First-principles data

We ran PET-MAD-S 1.6 (machine-learned potential) on CaF6W (space group Fm-3m, #225) (remark: without LO-TO splitting) and found that its maximum zone-center phonon frequency (no LO-TO splitting) is 660 cm-1.

We ran PBEsol on La2AgC (space group R-3m) (remark: without LO-TO splitting) and found that its maximum zone-center phonon frequency (no LO-TO splitting) is 332 cm-1.

When AlAs2B4P3 (space group R3m, #160) is calculated with GFN1-xTB (tight binding) (remark: without LO-TO splitting), the maximum zone-center phonon frequency (no LO-TO splitting) is 721 cm-1.

We ran r2SCAN on Al2BiLaO6 (space group Imm2, #44) (-3% uniaxial strain parallel to [100]) (remark: without LO-TO splitting) and found that its maximum zone-center phonon frequency (no LO-TO splitting) is 784 cm-1.

When AlVO4 (space group F-43m) (at 6 GPa) is calculated with PBEsol (remark: without LO-TO splitting), the maximum zone-center phonon frequency (no LO-TO splitting) is 1118 cm-1.

When In2O3 (space group P63/mmc, #194) (external pressure of 4 GPa) is calculated with HSE06 (remark: without LO-TO splitting), the maximum zone-center phonon frequency (no LO-TO splitting) is 640 cm-1. In experiments on In2O3 (cubic bixbyite, Ia-3) at ambient pressure, the highest zone-centre phonon is 628 cm⁻¹ (powder, 300 K, Raman scattering).

When perovskite KO3Ta (shear strain of +1.2% between the [110] and [001] directions) is calculated with r2SCAN (remark: without LO-TO splitting), the maximum zone-center phonon frequency (no LO-TO splitting) is 536 cm-1. As measured, unstrained KO3Ta (cubic perovskite, Pm-3m) has a highest zone-centre phonon of 838 cm⁻¹ (295 K, infrared reflectance).

When FrScTe2 (space group P63/mmc) is calculated with PBEsol (remark: without LO-TO splitting), the maximum zone-center phonon frequency (no LO-TO splitting) is 239 cm-1.

We ran GAM on CuInZr (space group F-43m, #216) (constrained to the ZrAuIn lattice) (remark: without LO-TO splitting) and found that its maximum zone-center phonon frequency (no LO-TO splitting) is 172 cm-1.

When Ca2O8Sn3 (space group C2/m, #12) (ε = +2% along [010], all other strain components zero) is calculated with r2SCAN (remark: without LO-TO splitting), the maximum zone-center phonon frequency (no LO-TO splitting) is 617 cm-1.

When ordered In0.5Al0.5P0.25As0.75 (space group P-4m2, #115) is calculated with r2SCAN (remark: without LO-TO splitting), the maximum zone-center phonon frequency (no LO-TO splitting) is 375 cm-1.

We ran PET-MAD-S 1.6 (machine-learned potential) on Sr2SH2 (space group I4/mmm) (on the lattice of Ba2SH2) (remark: without LO-TO splitting) and found that its maximum zone-center phonon frequency (no LO-TO splitting) is 863 cm-1.